Simulation summary

strontium hexafluorotitanate (SrTiF6) [R-3]
functional: HSE06 hybrid DFT
computed electronic band gap: 7.23 eV

CuPbK2Cl6 [P21/c]
functional: r2SCAN+rVV10
computed electronic band gap: 0.16 eV

211 MAX phase vanadium aluminum carbide
functional: r2SCAN meta-GGA
computed electronic band gap: 0.00 eV
experiment: band gap = 0 eV (MAX phase, a metal, no gap)

FeBeSi [P3212]
functional: HSE06 hybrid DFT
computed electronic band gap: 1.12 eV

Tb(OH)3 [P2/m]
functional: HSE06 hybrid DFT
remark: 4f levels left out
computed electronic band gap: 4.66 eV

LiSiBO4 [P1]
functional: DD-r2SCANH
computed electronic band gap: 10.91 eV

Ga3Pd2Y [P6/mmm]
functional: r2SCAN meta-GGA
computed electronic band gap: 0.00 eV

PdICl [Pc]
functional: DD-r2SCANH with spin-orbit coupling
computed electronic band gap: 1.27 eV

NaLiAl2Te4 [Pc]
functional: HSE06 hybrid DFT
computed electronic band gap: 3.23 eV

MgGa2ZrN4 [P-3m1]
functional: HSE06 hybrid DFT
computed electronic band gap: 2.33 eV

chromium(II) fluoride (CrF2) [C2/c]
functional: r2SCAN+U
computed electronic band gap: 2.72 eV

Tl2Hf(BO3)2 [R-3m]
functional: HSE06 hybrid DFT
computed electronic band gap: 4.54 eV

LaWRu4Ge3 [I4mm]
functional: r2SCAN meta-GGA
computed electronic band gap: 0.00 eV

sodium tetrafluoroaurate (NaAuF4) [P42/m]
functional: HSE06 hybrid DFT
computed electronic band gap: 4.91 eV

HfFe5S8 [R-3m]
functional: r2SCAN meta-GGA
computed electronic band gap: 0.00 eV

1T-vanadium(II) chloride
functional: r2SCAN+U
computed electronic band gap: 3.26 eV

cubic perovskite MgCsH3, start: HSE06
functional: GW (G₀W₀@HSE06)
computed electronic band gap: 4.33 eV

OsPTe [P21/c]
functional: HSE06 hybrid DFT
computed electronic band gap: 1.94 eV

LiAlF4 [P21/c]
functional: HSE06 hybrid DFT
computed electronic band gap: 10.20 eV

zinc hydroxyfluoride (Zn(OH)F) [P21]
functional: HSE06 hybrid DFT
computed electronic band gap: 4.95 eV
experiment: Zn(OH)F (Pna21): optical gap = 3.25 eV (298 K, indirect transition assumed in Tauc analysis, UV-Vis Tauc plot)

KOsO4Cl [F-43m]
functional: GW (G₀W₀@HSE06)
computed electronic band gap: 4.85 eV

TaKN2 [I-42d]
functional: HSE06 hybrid DFT
computed electronic band gap: 3.68 eV
experiment: TaKN2 (Pbca): band gap = 2.5 eV (powder, diffuse reflectance)

nitrosyl chloride (NOCl) [Pnma], start: r²SCAN
functional: GW (G₀W₀@r2SCAN)
computed electronic band gap: 3.85 eV

SrLi2P4O12 [C2]
functional: HSE06 hybrid DFT
computed electronic band gap: 7.18 eV